Q: What does PBE give for a neutral silicon interstitial (Si_i) in monoclinic ordered Si0.5Ge0.5 [Cm] (Ge-rich environment, 36 atoms per supercell)?
A: The formation energy E_f is 3.48 eV.

Task: estimate the RPBE result for a (11-20)-oriented surface of rhombohedral ordered PbSe0.5Te0.5 [R-3m] (6.8 Å thick layer).
Answer: calculated electronic band gap 0.00 eV
Measurements on bulk PbSe0.5Te0.5 (alloy, Fm-3m) find a band gap of 0.3 eV (300 K, optical gap).